When silver gallium selenide (P-4m2) (+2.4% [110] uniaxial strain) is calculated with PET-OMat-S (machine-learned potential), the mean atomic volume is 25.9 Å3/atom. Measurements on unstrained AgGaSe2 (I-42d) find a volume of 24.26 Å³/atom (diffraction).

We ran r2SCAN+D3(BJ) on Sr2As2O2Se3 (C2/m) (remark: doubtful) and found that its average high-frequency dielectric constant is 10.83 and its n_avg (long-wavelength limit, mean over directions) is 3.290.

When SbGa3N3As (P3m1) is calculated with DFT (r2SCAN), the electronic DOS in a window of about ±0.2 eV centered on the Fermi energy is 0.217 states/eV per atom.

We ran DFT (PBEsol) on Cs3ReO4 (I-42m) (remark: doubtful) and found that its average electron effective mass is 0.94 m_0.

When hexagonal FeGe (P6/mmm) (-3.6% uniaxial strain along [1-100]) is calculated with hybrid DFT (HSE06), the mean atomic volume is 15.3 Å3/atom. In experiments on unstrained FeGe (P213), the volume is 12.89 Å³/atom (diffraction).

When Ag4AuSn (C2) (-2.4% [001] uniaxial strain) is calculated with DFT (r2SCAN), the unit-cell edge length a is 8.901 Å, the length of lattice vector b is 5.134 Å, the c is 5.518 Å, the density is 11.38 g/cm³, the average nearest-neighbor distance is 2.884 Å and the shortest bond length from Ag to its first coordination sphere is 2.882 Å.

We ran MACE-MPA-0 (machine-learned potential) on Ta2BeNb3 (R-3m) and found that its mean atomic volume is 17.1 Å3/atom.

When Hf2CuAl (Amm2) is calculated with DFT (r2SCAN), the density is 10.33 g/cm³, the average nearest-neighbor distance is 2.661 Å, the unit-cell edge length a is 4.102 Å, the length of lattice vector b is 3.289 Å, the c is 10.66 Å and the ⟨d_NN⟩ (Hf site, 13-fold coordination) is 3.039 Å.